Computed values

compound & symmetry & case & method & remark & result & measured \\
\hline
InAlO$_{2}$ & I4mm & at 8 GPa & r2SCAN+D3(BJ) & - & ρ 5.154 g/cm3; ⟨d$_{NN}$⟩ 1.943 Å; In-site bond length averaged over the 4 nearest neighbours 2.192 Å & - \\
Ge$_{3}$Si$_{7}$ & R3m & - & r2SCAN0 & - & calculated E$_{g}$ (direct) 2.402 eV & - \\
Ba$_{2}$SrTi$_{3}$O$_{9}$ & Amm2 & - & DFT (PBEsol) & - & effective mass of electrons 0.63 m0 & - \\
rutile SnO$_{2}$ & - & -1.6% isotropic strain within the (001) plane & DFT-LDA & - & minimum optical phonon frequency ω$_{min}$ at the Γ point (imaginary modes negative) 77.72 1/cm & - \\
GeS & R3m & +1.5% equibiaxial strain in (0001), other strain components zero & AM05 & - & calculated E$_{g}$ (direct) 0.372 eV & unstrained GeS (Pnma): smallest direct gap = 1.59 eV (single crystal, 295 K, photoreflectance) \\
MgZnO$_{2}$ & Cm & - & DFT (PBEsol) & - & unit-cell parameter a 16.87 Å; b-axis length 3.268 Å; lattice parameter c 5.165 Å; ρ 4.258 g/cm3; ⟨d$_{NN}$⟩ 1.970 Å; interaxial angle β in the conventional cell 90.00 ° & - \\
TaReMo$_{2}$P$_{4}$ & Pmm2 & - & DFT (r2SCAN) & - & N(E) within ~0.2 eV of E$_{F}$ 0.343 states/eV per atom & - \\
NbZrN$_{2}$ & P-6m2 & - & DFT (PBEsol) & - & volume per atom 11.1 Å^3/atom & - \\
SnGe & F-43m & - & GFN1-xTB (tight binding) & - & modulus of rigidity (Hill average) 22.31 GPa; Young's modulus E in the Hill approximation 60.06 GPa; elastic stiffness constant C$_{11}$ 86.21 GPa; elastic stiffness constant C$_{12}$ 54.32 GPa; elastic stiffness constant C$_{44}$ 27.94 GPa & - \\
HInO2 & Pmn21 & -3% uniaxial strain along [001] & PET-OMat-S (machine-learned potential) & - & volume per atom 10.3 Å^3/atom & unstrained HInO2 (Pmn21): volume = 9.80 Å³/atom (diffraction) \\
SnSi$_{7}$Ge$_{8}$ & Pm & - & PET-OMat-S (machine-learned potential) & - & enthalpy of formation 0.05 eV atom⁻¹ & - \\
Co$_{3}$Ag$_{3}$Sn$_{2}$ & R3m & - & MACE-MPA-0 (machine-learned potential) & - & elastic stiffness constant C$_{44}$ 20.44 GPa; Voigt-Reuss-Hill Poisson ratio ν$_{VRH}$ 0.401; longitudinal sound velocity v$_{l}$ (polycrystalline) 3.461 km/s; transverse wave speed c$_{T}$ in a polycrystalline solid 1.409 km/s; Debye temperature Θ$_{D}$ from the average sound velocity 182.8 K & - \\
MoWS$_{2}$Se$_{2}$ & P-6m2 & - & PBE+D3(BJ) & - & volume per atom 18.5 Å^3/atom & - \\
wurtzite CdTe & P63mc & - & Stillinger-Weber (force field) & without LO-TO splitting & highest phonon wavenumber at q = 0 (without LO–TO splitting) 204 1/cm & CdTe (F-43m): highest zone-centre phonon = 141 cm⁻¹ (Raman scattering) \\
γ-InSe & R3m & -1.6% uniaxial strain along [11-20] & HSE06+D3(BJ)-ATM & doubtful: it includes the strain energy of another functional's geometry & energy relative to the unstrained structure -0.484 meV atom⁻¹ & - \\
Au$_{2}$O$_{3}$I & R-3m & at 4 GPa & DFT (PBEsol) & - & volumetric strain -5.023 % & - \\
Al$_{4}$C$_{2}$Ge & R3m & - & rev-vdW-DF2 & - & volume per atom 14.6 Å^3/atom & - \\
InGaAl2N4 & I-4 & at 2.5 GPa & DFT (r2SCAN) & - & average electronic part of the relative permittivity 5.142 & - \\
Ca6ZrO8 & Fm-3m & - & DFT (PBEsol) & - & minimum optical phonon frequency ω$_{min}$ at the Γ point (imaginary modes negative) 117.5 1/cm; average electronic part of the relative permittivity 3.711 & - \\
Y3ScMg4 & Im-3m & - & DFT (PBE) & - & enthalpy of formation -0.08 eV atom⁻¹ & - \\
rhombohedral Ba2PTaS6 & R-3 & - & PET-OMat-S (machine-learned potential) & - & volume per atom 23.2 Å^3/atom & - \\
cubic perovskite PbTiO$_{3}$ & - & - & MS2 & - & volume per atom 12.2 Å^3/atom & PbTiO3 (P4mm): volume = 12.68 Å³/atom (298 K, diffraction) \\
tetragonal NbHfSr2O6 & P4/mmm & - & SevenNet-0 (machine-learned potential) & - & bulk modulus B 160 GPa & - \\
Pb$_{2}$HfTiO$_{6}$ & P4/mmm & - & hybrid DFT (HSE06) & - & calculated band gap 2.86 eV & - \\
Li$_{8}$SrCaB$_{4}$O$_{12}$ & P2/m & [001]–[010] shear strain: +1.5% & HSE06@PBE & doubtful: the step to a band edge, which was taken from another method's bands, may not hold here & calculated band gap 6.25 eV & - \\
ZnTiSb$_{2}$ & R3m & - & DFT (PBEsol) & - & volume per atom 29.3 Å^3/atom & - \\
MgZn3O4 & P3m1 & +0.8% biaxial strain in the (0001) plane & GW (G0W0@PBEsol) & - & calculated E$_{g}$ (direct) 2.533 eV & Mg0.25Zn0.75O (alloy, wurtzite, P63mc): band gap = 3.8 eV (film, 300 K, optical absorption) \\
CsLiNb$_{2}$O$_{6}$ & R3 & - & DFT (r2SCAN) & - & calculated band gap 4.37 eV & - \\
Ta$_{8}$Nb$_{2}$Ge$_{5}$ & C2/m & - & SevenNet-0 (machine-learned potential) & - & bulk modulus B 180 GPa & - \\
ThTi$_{2}$O$_{6}$ & C2/c & uniaxially strained by -0.5% along [010] & hybrid DFT (HSE06) & - & calculated band gap 4.90 eV & - \\
AuCuSn$_{2}$ & P-3m1 & +3.6% uniaxial deformation along [0001], cell otherwise fixed & PET-OMat-S (machine-learned potential) & - & energy relative to the unstrained structure 10.43 meV atom⁻¹; longitudinal stress in uniaxial tension (+) or compression (−) 4.025 GPa & - \\
Sb$_{2}$STe$_{2}$ & - & freestanding sheet, isotropic in-plane strain of +2.4% & DFT (PBE) & - & effective mass of electrons 0.14 m0 & - \\